DFT results

At the PBEsol level, Cu (P4132) shows a computed band gap of 0.00 eV. As measured, Cu (Fm-3m) has a band gap of 0 eV (a metal, no gap). According to PBE, HfGeO4 (No. 115) (remark: without LO-TO splitting) has a top optical phonon of 704 cm-1. According to PET-OMat-S+D3(BJ) (machine-learned potential), rock-salt KBr (No. 225) (at 2 GPa) has a volume of 32.1 Å³/atom. In the lab, KBr (Fm-3m) at ambient pressure shows a volume of 35.69 Å³/atom (diffraction). According to PBE, hcp Tc (P63/mmc) (+1.2% uniaxial strain along [1-100]) has a volume of 14.6 Å³/atom. Measurements on unstrained Tc (P63/mmc) find a volume of 14.30 Å³/atom (diffraction). According to PBE, HfSeTe (No. 164) has a density of states within about 0.2 eV of the Fermi level of 0.221 states/eV per atom. At the r²SCAN level, Ti4Ru2CN (No. 164) shows a density of 7.003 g/cm³, a mean distance to the nearest neighbour of 2.240 Å, a lattice constant a of 2.963 Å, a lattice constant c of 13.09 Å and a mean distance from the Ru site to its 12 nearest neighbours of 2.814 Å. At the LDA level, a sheet of ordered In0.375Ga0.625Se (-1% biaxial strain in its plane) shows a computed smallest direct gap of 1.958 eV. At the PW91 level, rock-salt SnSe shows a volume of 27.7 Å³/atom. Experimentally, it has a volume of 27.27 Å³/atom (diffraction).